Benchmark for LiVO(AsO4) (Pnma)

Volume: calculated: SevenNet-0 (machine-learned potential) 11.92 Å³/atom; GGA-PBE 11.86 Å³/atom; r²SCAN+U 11.35 Å³/atom | expt.: 11.39 Å³/atom (diffraction)